Computed values

Crystal	Space group	Case	Theory	Remark	Result	lab value
Cs4TlF5	I4	-	r²SCAN	-	atomic volume 26.0 A^3/atom	-
SiSn	Fmmm	+0.8% biaxial strain in the (010) plane	GGA-PBEsol	-	strain-induced change in total energy 1.057 meV per atom; average in-plane stress (tensile positive) 0.762 GPa	-
Ag4SiGeTe6	Cm	-	N12	-	excess enthalpy over a mechanical mixture of Imm2 Ag2GeTe3 and Imm2 Ag2SiTe3 -2.084 meV per atom	-
SrGa4O7	C2/c, no. 15	-	vdW-DF2	-	theoretical E_g 1.95 eV	-
ZrTi2S2Se4	P3m1	-	HSE06+D3(BJ)	without LO-TO splitting	highest Γ-point phonon frequency 373 cm^-1	-
beta-CoGa	-	+3% biaxial strain parallel to (111), zero out-of-plane strain	GW (G₀W₀@PBEsol)	-	theoretical E_g 0.00 eV	-
Na2InGaSe4	I-4, no. 82	-	PBE0-1/3	-	theoretical E_g 3.83 eV	-
NaRb2TlBr6	R-3, no. 148	in the NaRb2TlCl6 lattice	HSE	-	theoretical lowest direct band-gap energy E_dir 2.578 eV	-
4H-SnS2	P63mc	-	HSE06+D3(BJ)	-	theoretical E_g 2.18 eV	band gap 2.22 eV (4-layer polytype, optical absorption)
PtMn	P4/mmm	+1.6% uniaxial strain along [001]	rev-vdW-DF2	doubtful: the run may have ended in a false, metastable or unconverged electronic or spin state	D(E) averaged from about 0.4 eV below to about 0.4 eV above E_F 0.579 states/eV per atom; largest on-site spin moment 3.595 Bohr magnetons	unstrained PtMn (P4/mmm): ordered moment 4.3 μB (for Mn, atomically ordered)
ScCoC2	Amm2, no. 38	-	WC	-	atomic volume 10.3 A^3/atom	-
AgInSiSe4	I-4, no. 82	-	MS1	-	atomic volume 26.5 A^3/atom	-